r2SCAN meta-GGA gives Ag$_{3}$In$_{2}$CoO$_{6}$ (silver indium cobalt oxide) (space group C2/m, #12) a formation energy of -1.15 eV/atom. Measurements on NbN (P-6m2) find a = 2.95 Å (WC type, Nb-rich limit of homogeneity range). Measurements on NbN (phase not stated) find a density of 8470 kg/m³. GGA-PBE predicts that WC-type NbN (space group P-6m2) has a lattice constant a of 2.962 Å, a lattice constant c of 2.884 Å, a density of 8.100 g/cm³, a mean distance to the nearest neighbour of 2.237 Å and a shortest distance from Nb to another atom of 2.237 Å. Experimentally, SnO2 (phase not stated) has a band gap of 3.5 eV (approximate value, undoped n-type). PBE0 gives SnO$_{2}$ (tin oxide) (space group P4$_{2}$/nmc, #137) a calculated band gap of 3.15 eV. In the lab, CsCl (Pm-3m) at ambient pressure shows a volume of 35.04 Å³/atom (diffraction). MACE-MPA-0 (machine-learned potential) gives alpha-CsCl (space group Pm-3m, #221) (1.5 GPa) a volume of 34.3 Å³/atom. MACE-MPA-0 (machine-learned potential) predicts that rhombohedral AgBiSe2 (space group R-3m) (+3.6% uniaxial strain along [11-20], other dimensions held) (remark: without LO-TO splitting) has a highest zone-center phonon of 144 cm-1. GGA-PBEsol gives V2NbMoO8 (space group Cmmm) a density of states within about 0.4 eV of the Fermi level of 0.504 states/eV per atom, a spin polarisation near the Fermi level of 40.74 % and a largest spin moment on one atom of 1.281 μB. r2SCAN meta-GGA gives In$_{2}$PSb (space group R3m, #160) ([0001] axis strained by +1.5%, remaining dimensions unchanged) a mean distance to the nearest neighbour of 2.648 Å, a shortest distance from P to its first shell of neighbours of 2.578 Å and a longest distance from P to its first shell of neighbours of 2.660 Å. GGA-PBE gives intermetallic Ni$_{5}$Ga$_{3}$ (space group Cmmm, #65) ([100] axis strained by +3%, remaining dimensions unchanged) a mean distance to the nearest neighbour of 2.496 Å, a shortest distance from Ga to its first shell of neighbours of 2.450 Å and a longest distance from Ga to its first shell of neighbours of 2.841 Å. MACE-MPA-0 (machine-learned potential) predicts that SnGe$_{2}$SiO$_{8}$ (space group C2/m, #12) has a shear modulus (Hill average) of 129.8 GPa and a Young's modulus (Hill average) of 323.4 GPa. r2SCAN meta-GGA gives TlMnBO$_{3}$ (space group P6$_{3}$/mmc, #194) a largest spin moment on one atom of 4.570 μB. When unstrained KNbO3 (Amm2) is measured, the electronic permittivity is 4.69. When unstrained KNbO3 (amorphous) is measured, the refractive index is 2.119 (barrier layer amorphised by He ion implantation, waveguide mode profiling). When unstrained KNbO3 (orthorhombic, Amm2) is measured, the size of the birefringence is 0.1323 (single crystal, at 1064 nm). GGA-PBE gives KNbO3 (space group P4mm) (+2.25% biaxial strain in the (001) plane) a mean electronic relative permittivity of 6.302, a long-wavelength refractive index (mean over directions) of 2.510 and a birefringence (extraordinary less ordinary index) of -0.066. MACE-MPA-0 (machine-learned potential) gives Ti2RhCu (space group P4/mmm) a volume of 14.7 Å³/atom. r2SCAN meta-GGA gives intermetallic MgAg (space group Cmcm, #63) (remark: without LO-TO splitting) a highest zone-center phonon of 226 cm-1. In the lab, Sb2O4 (phase not stated) shows a formation enthalpy of -908.12 kJ/mol (298 K). GGA-PBEsol predicts that SbO$_{2}$ (space group P4$_{2}$/mnm, #136) has a formation energy of -1.24 eV/atom. r2SCAN+D3(BJ) predicts that LaBiAl2O6 (space group P42/mcm) has a volume of 10.7 Å³/atom. As measured, unstrained TiO2 (I41/amd) has a volume of 11.36 Å³/atom (diffraction). GGA-PBEsol predicts that anatase TiO$_{2}$ (uniaxial strain ε = +2.4% along [001]) has a volume of 11.4 Å³/atom. Experimentally, MgZnO2 (alloy, P63mc) has a band gap of 4.5 eV (film). DFT-LDA predicts that MgZnO$_{2}$ (magnesium zinc oxide) (space group Pm, #6) ((001) in-plane biaxial strain of -0.5%) has a calculated smallest direct gap of 2.299 eV. SCAN gives CaCuOS (space group Pmmm) (remark: doubtful) a density of states within about 0.2 eV of the Fermi level of 0.212 states/eV per atom. rev-vdW-DF2 predicts that GaI (gallium iodide) (space group C2/m, #12) has a volume of 34.0 Å³/atom. PBE+D3(BJ) gives WMo$_{3}$S$_{8}$ (tungsten molybdenum sulfide) (space group P-6m2, #187) ((0001) in-plane biaxial strain of +1%) (remark: without LO-TO splitting) a highest zone-center phonon of 464 cm-1. As measured, SrO (NaCl structure, Fm-3m) has a smallest direct gap of 5.79 eV (2 K, at X). TPSS gives SrO (strontium oxide) (space group P6$_{3}$/mmc, #194) (starting from the P63/mmc structure) a calculated smallest direct gap of 2.847 eV. DFT-LDA predicts that intermetallic LiCaGa$_{2}$ (space group F-43m, #216) (remark: doubtful: it includes the strain energy of another functional's geometry) has a formation energy of -0.31 eV/atom. GGA-PBE gives MgPbF$_{6}$ (magnesium lead fluoride) (space group P4/mmm, #123) (4.5 GPa) a density of states within about 0.2 eV of the Fermi level of 0.301 states/eV per atom. GGA-PBE gives GaN (space group P63/mmc) an energy relative to the wurtzite structure of 609.8 meV/atom.